DFT results

At the r²SCAN+U level, monoclinic barium chromium fluoride BaCrF7 [#14] shows a modulus of rigidity of 14 GPa and a Young's modulus of elasticity of 36 GPa.
At the DFT-r2SCAN level, orthorhombic niobium ruthenium silicide NbRuSi [#46] shows a modulus of rigidity of 97 GPa and a Young's modulus of elasticity of 256 GPa.
At the r²SCAN+rVV10 level, beta-calcium nitride shows a modulus of rigidity of 41 GPa and a Young's modulus of elasticity of 106 GPa.
According to DFT-r2SCAN, orthorhombic barium cobalt nitride BaCoN [#62] has a modulus of rigidity of 23 GPa and a Young's modulus of elasticity of 60 GPa.
At the DFT-r2SCAN level, triclinic BaBS3 [#1] shows a modulus of rigidity of 12 GPa and a Young's modulus of elasticity of 32 GPa.
At the r²SCAN+rVV10 level, rhombohedral radium yttrium oxide Ra3Y4O9 [#155] shows a modulus of rigidity of 54 GPa and a Young's modulus of elasticity of 138 GPa.
At the r²SCAN+U level, monoclinic magnesium nickel manganese oxide Mg3Ni3MnO8 [#12] shows a modulus of rigidity of 105 GPa and a Young's modulus of elasticity of 261 GPa.
According to DFT-PBEsol, ε-titanium monoxide has a modulus of rigidity of 145 GPa and a Young's modulus of elasticity of 362 GPa.
At the DFT-r2SCAN level, Sr4Nb5O15 [C2/m] shows a modulus of rigidity of 103 GPa and a Young's modulus of elasticity of 262 GPa.
According to DFT-r2SCAN, ilmenite magnesium titanate has a modulus of rigidity of 95.1 GPa and a Young's modulus of elasticity of 242 GPa.
According to DFT-r2SCAN, C40 vanadium disilicide has a modulus of rigidity of 163 GPa and a Young's modulus of elasticity of 379 GPa. As measured, it has a shear modulus of 147.9 GPa (single crystal, Hill average of measured single-crystal elastic constants) and a Young's modulus of 342.6 GPa (single crystal, Hill average of measured single-crystal elastic constants).
According to DFT-r2SCAN, Ag2CuSbS4 [I-42m] has a modulus of rigidity of 18 GPa and a Young's modulus of elasticity of 48.5 GPa.
According to DFT-r2SCAN, SrCa2O3 [P-3m1] has a modulus of rigidity of 72 GPa and a Young's modulus of elasticity of 176 GPa.
According to DFT-r2SCAN, Mn2FeB2 [Cmmm] has a modulus of rigidity of 147 GPa and a Young's modulus of elasticity of 358 GPa.
According to DFT-r2SCAN, monoclinic Fe2Ni3 intermetallic [#12] has a modulus of rigidity of 74 GPa and a Young's modulus of elasticity of 197 GPa.
At the DFT-PBEsol level, trigonal gadolinium zinc gallium germanide GdZnGaGe2 [#156] shows a modulus of rigidity of 23 GPa and a Young's modulus of elasticity of 62 GPa.
According to DFT-r2SCAN, monoclinic MnFe2Ga3 intermetallic [#12] has a modulus of rigidity of 65 GPa and a Young's modulus of elasticity of 166 GPa.
At the DFT-r2SCAN level, monoclinic Mn3Se2S4 [#14] shows a modulus of rigidity of 35 GPa and a Young's modulus of elasticity of 89 GPa.
At the r²SCAN+rVV10 level, orthorhombic CdHg2TeS2 [#36] shows a modulus of rigidity of 14 GPa and a Young's modulus of elasticity of 38 GPa.
According to r²SCAN+rVV10, triclinic silver zinc gallium sulfide AgZn3GaS5 [#1] has a modulus of rigidity of 29 GPa and a Young's modulus of elasticity of 77 GPa.
According to DFT-PBEsol, trigonal Th3SiBi2 [#164] has a modulus of rigidity of 37 GPa and a Young's modulus of elasticity of 97 GPa.
According to DFT-r2SCAN, hexagonal niobium ruthenium boride Nb7Ru6B8 [#175] has a modulus of rigidity of 170 GPa and a Young's modulus of elasticity of 426 GPa.
At the DFT-r2SCAN level, hexagonal KSi2O3N [#182] shows a modulus of rigidity of 54 GPa and a Young's modulus of elasticity of 131 GPa.
According to DFT-r2SCAN, monoclinic Pr2Sm3Sn4 intermetallic [#14] has a modulus of rigidity of 30 GPa and a Young's modulus of elasticity of 78 GPa.
According to DFT-r2SCAN, tetragonal barium silver indium oxide Ba2AgInO4 [#123] has a modulus of rigidity of 27 GPa and a Young's modulus of elasticity of 75 GPa.
At the DFT-r2SCAN level, tetragonal ordered Mg0.25Cd0.25Zn0.5S [#121] shows a modulus of rigidity of 25 GPa and a Young's modulus of elasticity of 68 GPa.
According to r²SCAN+U, CuMn2(PO4)2 [P-1] has a modulus of rigidity of 35 GPa and a Young's modulus of elasticity of 94 GPa.
According to r²SCAN+U, V4O7 [P-1] has a modulus of rigidity of 92 GPa and a Young's modulus of elasticity of 243 GPa.
According to DFT-r2SCAN, cubic hafnium tin fluoride HfSnF6 [#225] has a modulus of rigidity of 14 GPa and a Young's modulus of elasticity of 39 GPa.
According to r²SCAN+rVV10, rhombohedral ordered ZnSe0.8S0.2 [#160] has a modulus of rigidity of 31 GPa and a Young's modulus of elasticity of 80.4 GPa.
According to DFT-r2SCAN, monoclinic sodium manganese sulfide Na2Mn2S3 [#15] has a modulus of rigidity of 19 GPa and a Young's modulus of elasticity of 49 GPa.
At the DFT-r2SCAN level, NaC6H3O4N2·2H2O [P-1] shows a modulus of rigidity of 10 GPa and a Young's modulus of elasticity of 25 GPa.